Calculated properties

Within PBE0@PBE, KF (space group Fm-3m) is found to have a calculated band gap of 9.21 eV. Measurements on it find a band gap of 10.8 eV (rock salt, mostly low-temperature values).
wurtzite GeC (space group P6_3mc) (under 1.5 GPa) was studied in GW (G0W0@PBEsol), where its calculated band gap equals 3.14 eV.
Within TPSS, Ge1 Mg4 Pb1 (space group P4/mmm) is found to have a calculated band gap of 0.00 eV.
YScN2 (space group P3m1) (on the lattice of YAlN2) was studied in GW (G0W0@PBE), where its calculated band gap equals 3.74 eV.
Within r2SCAN, Al1 Ba1 Ge1 H1 (space group P3m1) (uniaxial strain ε = -0.8% along [0001]) is found to have a calculated band gap of 0.93 eV.
Within rSCAN, B1 CaO is found to have a calculated band gap of 4.19 eV. As measured, it has a band gap of 6.9 eV (direct, from optical data).
zinc-blende GaP (space group F-43m) (under 2 GPa) was studied in HSE06@PBE, where its calculated band gap equals 2.19 eV. Measurements on GaP (zinc blende, F-43m) at ambient pressure find a band gap of 2.26 eV (indirect).
NiSi2 (space group Fm-3m) (at 6 GPa) was studied in PBEsol, where its calculated band gap equals 0.00 eV.
Within PBE, rock-salt PbTe is found to have a calculated band gap of 0.71 eV. In the lab, it shows a band gap of 0.31 eV (cubic, 298 K).
Al1 B1 P2 (space group P3m1) (-1% isotropic strain within the (11-20) plane) was studied in LDA, where its calculated band gap equals 0.20 eV.
ordered AlP0.5As0.5 (space group I-42d) was studied in r2SCAN, where its calculated band gap equals 1.83 eV.
zinc-blende BeTe was studied in HSEsol, where its calculated band gap equals 2.54 eV. In the lab, it shows a band gap of 2.8 eV (zinc blende, 300 K, indirect, optical reflection).
Within PBE, D022 TaNi3 (space group I4/mmm) is found to have a calculated band gap of 0.00 eV.
Within PBEsol, beta-NaN3 (uniaxial strain ε = +1% along [11-20]) (remark: doubtful: the cell may not be fully relaxed) is found to have a calculated band gap of 3.99 eV.
Within PW91, Hf2CSn MAX phase is found to have a calculated band gap of 0.00 eV.
B11 TiAg (-1.5% isotropic strain within the (001) plane) was studied in PBE+rVV10L, where its calculated band gap equals 0.00 eV.
Al2 As1 In1 P2 (space group I-4m2) was studied in PBE, where its calculated band gap equals 1.58 eV.
Within PBEsol, hcp Hf (space group P6_3/mmc) (under 6 GPa) is found to have a calculated band gap of 0.00 eV. Measurements on Hf (P63/mmc) at ambient pressure find a band gap of 0 eV (a metal, no gap).
TaNb2CN2 (space group P3m1) was studied in PBE, where its calculated band gap equals 0.00 eV.
Within HSE06, ceria (CeO2) (space group Fm-3m) is found to have a calculated band gap of 3.60 eV. Measurements on it find a band gap of 3.2 eV (cubic).
Al2SbP (space group P-4m2) was studied in HSE06, where its calculated band gap equals 1.24 eV.
NiAs-type PdTe (+1.5% isotropic strain within the (0001) plane) was studied in PBEsol, where its calculated band gap equals 0.00 eV. As measured, unstrained PdTe (P63/mmc) has a band gap of 0 eV (a metal, no gap).
Within rSCAN, Be1 S2 Zn1 (space group P3m1) (uniaxial ε_[0001] = +2%, ε_⊥ = 0) is found to have a calculated band gap of 3.50 eV.
Ir1 Ru1 Si2 (space group P4/mmm) (fixed RuCoSi2 cell) was studied in AM05, where its calculated band gap equals 0.00 eV.
Al1 Cu1 Ti1 (space group P3m1) was studied in HSEsol (remark: doubtful: the step to a band edge, which was taken from another method's bands, may not hold here), where its calculated band gap equals 0.00 eV.
Within r2SCAN, Ag1 Au1 Pd2 Sn2 (space group P-3m1) is found to have a calculated band gap of 0.00 eV.
Within optB88-vdW, InAl3As4 (space group P-43m) is found to have a calculated band gap of 1.21 eV.
Within GW (G0W0@PBE), periclase (MgO) is found to have a calculated band gap of 7.16 eV. In the lab, it shows a band gap of 7.8 eV (direct).
Within GW (G0W0@PBE), InPS4 (space group I-4) is found to have a calculated band gap of 3.55 eV. Measurements on it find a band gap of 3.44 eV.
clausthalite (PbSe) was studied in HSE06, where its calculated band gap equals 0.73 eV. Experiment gives it a band gap of 0.27 eV (powder, diffuse reflectance).
ZrTiN2 (space group P4/mmm) was studied in LDA, where its calculated band gap equals 0.00 eV.
Within PBE, otavite (CdCO3) (space group R-3c) is found to have a calculated band gap of 2.66 eV.